DFT results

Compound	Symmetry	System	Method	Result	experiment
Y₂Ga₂Se	R-3m	(0001) biaxial strain, ε∥ = +3%, ε⊥ = 0	DFT-PBEsol	average DOS within approximately ±0.2 eV of the Fermi level 0.268 states/eV per atom; E(ε) − E(0) 24.09 meV per atom; mean in-plane stress σ∥ (positive = tensile) 5.716 GPa	-
MgHgCdTe₃	P3m1	-	PET-OMAD-S (machine-learned potential)	wavenumber of the lowest-lying optical phonon at the Brillouin zone centre (negative if imaginary) 10.79 1/cm	-
PtPdNiGa	Pmmm	-	HSE12s	average DOS within approximately ±0.2 eV of the Fermi level 0.203 states/eV per atom; electron spin polarization in an energy window around EF -13.01 %; maximum atom-resolved spin moment 0.967 μ_B	-
2H-BaNiO3	P63/mmc	+2% biaxial strain in the (11-20) plane	DFT (r2SCAN)	average volume per atom 13.6 Å3/atom	unstrained BaNiO3 (P63/mmc): volume 13.20 Å³/atom (diffraction)
ordered WS₀.₇₅Se₁.₂₅	Pm	ε_biax = -0.8% in the (001) plane	MS2	computed energy band gap 1.08 eV	-
Ti2NbSiGe5	C2	at 4 GPa	DFT-PBEsol	average volume per atom 14.9 Å3/atom	-
arsenic(III) chloride	R-3	pressure: 2 GPa	PET-MAD-S 1.6+D3(BJ) (machine-learned potential)	wavenumber of the lowest-lying optical phonon at the Brillouin zone centre (negative if imaginary) 53.46 1/cm	-
WV₂C	Cmcm	-	MACE-MPA-0 (machine-learned potential)	average volume per atom 11.5 Å3/atom	-
AuRh₇	Fm-3m	uniaxial [110] strain of +2.4%	hybrid DFT (HSE06)	average DOS within approximately ±0.2 eV of the Fermi level 1.062 states/eV per atom; E(ε) − E(0) 6.676 meV per atom; uniaxial stress σ (positive in tension) 6.080 GPa	-
RbKCdO₂	I4mm	ε_biax = +1.5% in the (001) plane	hybrid DFT (HSE06)	cell parameter a 4.108 Å; c 14.29 Å; volumetric mass density 3.704 g/cc; mean NN distance 2.270 Å; smallest first-neighbour distance of oxygen 1.967 Å; longest center-to-vertex distance in the O coordination polyhedron 1.967 Å	-
MnPd₄Pt	C2/m	ε_biax = +2% in the (001) plane	DFT-PBEsol	average volume per atom 14.8 Å3/atom	-
indium tantalate	Cmcm	ε_biax = -1.6% in the (001) plane	optB88-vdW	hole effective mass (harmonic mean over directions) 1.557 m₀; E(ε) − E(0) 3.401 meV per atom; mean in-plane stress σ∥ (positive = tensile) -2.230 GPa	-